Simulation summary

PBEsol run on K2NiH4 [I4/mmm] finished: E_f = -0.16 eV per atom
HSE06+D3 run on C4H11NO2Se [Pmn21] finished: computed direct gap E_g,dir = 5.807 eV, directionally averaged hole effective mass (harmonic mean) = 1.346 m₀
rMS-RPBEl run on TmMn2Ge2 [I4/mmm], +1.5% biaxial strain in the (110) plane finished: density of electronic states g(E) within roughly 0.2 eV on either side of the Fermi level = 1.293 states/eV per atom, degree of spin polarisation around E_F = -75.73 %, largest atomic spin magnetic moment = 2.417 μ_B [measured: unstrained TmMn2Ge2 (I4/mmm): ordered moment = 6.63 μB (polycrystal, for Tm, 2 K, neutron powder diffraction)]
vdW-DF run on Zn3Ge [Immm] finished: computed band-gap energy = 0.00 eV
PBEsol run on GeZr3O8 [#115] finished: directionally averaged hole effective mass (harmonic mean) = 1.280 m₀
r²SCAN run on NiCuRb2Cl6 [#164], +2% biaxial strain in the (0001) plane, other dimensions held (remark: doubtful) finished: net magnetic moment μ = 0.30 μB per atom
evGW0@r2SCAN run on Ga2TeSe [Ima2], +3% biaxial strain in the (001) plane finished: computed direct gap E_g,dir = 0.833 eV [measured: GaTe0.5Se0.5 (alloy, monoclinic, C2/m): band gap = 1.8 eV (nanostructure, photoluminescence)]
rVV10 run on Ni4Rh [#139], +2% biaxial strain in the (001) plane, other dimensions held finished: computed band-gap energy = 0.00 eV
WC run on Al2AuAg7Sb [#8] (remark: doubtful: it includes the strain energy of another functional's geometry) finished: E_f = -0.07 eV per atom
r²SCAN run on AuGeSb [#198] finished: cell volume per atom = 22.2 Å^3/atom
SevenNet-l3i5 (machine-learned potential) run on Lu5N3O3 [#25] (remark: without LO-TO splitting) finished: highest optical phonon frequency at Γ = 712 cm^-1
rev-vdW-DF2 run on Ac4SiGeI4 [#10], +2.4% biaxial strain in the (001) plane (remark: doubtful) finished: CBM effective mass = 0.37 m₀
HSE06+D3(BJ) run on C14H12F12I2N2 [#2], at 4 GPa (remark: doubtful) finished: CBM effective mass = 7.55 m₀
r²SCAN run on Mn3B4 [#71], at 4 GPa finished: lattice parameter a = 2.931 Å, lattice parameter b = 2.986 Å, unit-cell parameter c = 12.82 Å, calculated density = 6.159 g/cc, ⟨d_NN⟩ = 1.926 Å, shortest Mn nearest-neighbour distance = 2.152 Å [measured: Mn3B4 (Immm): a = 2.96, b = 3.032, c = 12.86 Å (diffraction, on the paper's own axes); Mn3B4 (orthorhombic, Immm) at ambient pressure: density = 5.98 g/cm³ (theoretical density)]
HSE06 run on stannite Cu2ZnGeSe4 [I-42m], +3% uniaxial strain along [110], other dimensions held finished: computed band-gap energy = 0.73 eV [measured: unstrained Cu2ZnGeSe4 (I-4): band gap = 1.38 eV (powder, diffuse reflectance)]
r²SCAN run on NbZr2HfO8 [#139] finished: cell volume per atom = 10.7 Å^3/atom
SevenNet-0 (machine-learned potential) run on AuScLu2O6 [#2] finished: K_0 = 151 GPa
r²SCAN run on Mg3CuTi4N8 [P1] finished: density of electronic states g(E) within roughly 0.4 eV on either side of the Fermi level = 0.071 states/eV per atom
PBEsol run on UNCl [#129], +3% uniaxial strain along [001] finished: cell volume per atom = 17.2 Å^3/atom [measured: unstrained UNCl (P4/nmm): volume = 17.97 Å³/atom (diffraction)]
r²SCAN run on VNbHf2N4 [#2], P-1 order with 80% unlike pairs finished: E_f = -1.56 eV per atom
r2SCAN+rVV10 run on Zr2WSe3Te3 [#8], at 4 GPa finished: K_0 = 60 GPa
LDA run on Ni3V4 [#191] finished: E_f = -0.20 eV per atom
PET-MAD-S 1.6 (machine-learned potential) run on Hf2CSe [#194], +2.4% biaxial strain in the (0001) plane finished: cell volume per atom = 16.4 Å^3/atom
PET-MAD-S 1.6 (machine-learned potential) run on PbCuAu2Te4 [#121] finished: cell volume per atom = 31.3 Å^3/atom